First-principles data

| Compound | Symmetry | Case | Theory | Remark | Valence band maximum below the vacuum level [eV] | measured |
|---|---|---|---|---|---|---|
| 3R-MoS2 | R3m | sheet, 2 layers | PBE+D3(BJ) | doubtful | 5.42 | MoS2 (2H monolayer, P63/mmc): ionisation energy 6.02 eV (monolayer, UPS) |
| hexagonal zinc sulfide | - | (10$\bar{1}$0) surface, 16.7 Å film | PBE | - | 6.01 | ZnS (phase not stated): ionisation energy 7.5 eV |
| TiSiC$_{2}$ | P6$_{3}$mc | (10$\bar{1}$0) surface, 11.1 Å film | PBE | - | 3.22 | - |
| rock salt rubidium chloride | - | (001) surface, 19.6 Å film | LAK | - | 6.45 | - |
| SrCd$_{2}$P$_{2}$ | P$\bar{3}$m1 | (0001) surface, 14.6 Å film | PBE | - | 4.19 | - |
| Ga2AlP3 | Imm2 | (010) surface, 17.5 Å film | PBE+D3(BJ) | - | 5.48 | - |
| BaSnS$_{2}$ | P2$_{1}$/c | (010) surface, 18.1 Å film | r2SCAN | - | 4.03 | - |
| hexagonal cadmium selenide | - | (11$\bar{2}$0) surface, 6.4 Å film | HSE06@PBE | - | 6.39 | CdSe (wurtzite, P63mc): ionisation energy 6.5 eV |
| CuPt-ordered GaInAs$_{2}$ | R3m | (11$\bar{2}$0) surface, 8.3 Å film | optB88-vdW | - | 5.09 | - |
| PbSnSe$_{2}$ | R$\bar{3}$m | (11$\bar{2}$0) surface, 13.0 Å film | PBE | - | 4.55 | - |
| MoSi$_{3}$C$_{4}$ | P3m1 | (11$\bar{2}$0) surface, 4.6 Å film | r2SCAN | - | 5.18 | - |
| m-zirconia | - | (010) surface, 10.5 Å film | RPBE | - | 3.26 | - |